First-principles data

With DFT-r2SCAN, we obtain for TiSiGe in Amm2 (-0.75% biaxial strain in the (010) plane) a longest distance from Ge to its first shell of neighbours of 3.239 Å and a strain normal to the (010) plane of 0.467 %.
Calculations on Cl6 O1 S1 Ti1 in P-1 (-1% biaxial strain in the (001) plane) with r²SCAN+D3(BJ) yield a lattice constant a of 6.088 Å, a lattice constant b of 7.567 Å, a lattice constant c of 10.80 Å, a density of 2.368 g/cm³, a mean distance to the nearest neighbour of 2.034 Å and a shortest distance from S to its first shell of neighbours of 1.460 Å. Experiment gives Cl6 O1 S1 Ti1 (P-1) a = 6.179, b = 7.675, c = 10.714 Å (140 K, X-ray diffraction, on the paper's own axes).